Simulation summary

PET-OMat-S (machine-learned potential) gives V4CrRu3 (P4/mmm) a bulk modulus of 233 GPa. DFT-r2SCAN predicts that CaFe4LaSi4 (P4/mmm) (in the CaLaFe4Ge4 lattice) has an elastic constant C33 of 56.07 GPa, an elastic constant C44 of 44.31 GPa, a Poisson's ratio (Hill average) of 0.133, a longitudinal speed of sound in a polycrystal of 4.892 km/s, a transverse speed of sound in a polycrystal of 3.184 km/s and an elastic Debye temperature of 398.0 K. As measured, CrVO4 (Cmcm) has a volume of 11.38 Å³/atom (diffraction). DFT-PBEsol predicts that CrVO4 (C2/m) has a volume of 11.0 Å³/atom. DFT-PBEsol predicts that Co3Rh (P-6m2) (-1% [0001] uniaxial strain) has a lattice constant a of 2.559 Å, a lattice constant c of 7.991 Å, a density of 10.25 g/cm³, a mean distance to the nearest neighbour of 2.450 Å, a shortest distance from Rh to its first shell of neighbours of 2.556 Å and a longest distance from Rh to its first shell of neighbours of 2.559 Å. DD-RSH-CAM gives AsCl3Hg3 (Pm) a theoretical smallest direct gap of 1.729 eV. DFT-r2SCAN predicts that NbW8 (I4/mmm) has a lattice constant a of 9.557 Å, a lattice constant c of 3.186 Å, a density of 17.85 g/cm³ and a mean distance to the nearest neighbour of 2.739 Å. DFT-PBEsol gives RuGe4 (P3121) an elastic constant C33 of 209.5 GPa, an elastic constant C44 of 57.57 GPa, a Poisson's ratio (Hill average) of 0.340, a longitudinal speed of sound in a polycrystal of 4.688 km/s, a transverse speed of sound in a polycrystal of 2.309 km/s and an elastic Debye temperature of 299.5 K. DFT-PBEsol gives In3Al2GaN5As (Cm) (-0.5% uniaxial strain along [010]) a volume of 14.6 Å³/atom. DFT-r2SCAN predicts that Ga5Al3P6As2 (Cm) has a theoretical band gap of 1.82 eV. In experiments on PdCu (Pm-3m), the formation enthalpy is -25.3 kJ/mol, or -0.131 eV/atom. RPA@r²SCAN predicts that B2 PdCu (Pm-3m) (remark: doubtful: it includes the strain energy of another functional's geometry) has a formation energy of -0.15 eV/atom. HSE06+BSE gives ZnSnF6 (zinc hexafluorostannate) (R-3) a binding energy of the lowest direct exciton of 1.384 eV and a refractive index at 589 nm with excitons of 1.514. PET-OMAD-S (machine-learned potential) gives ordered SnS0.4Se0.2Te0.4 (R-3m) a volume of 26.9 Å³/atom.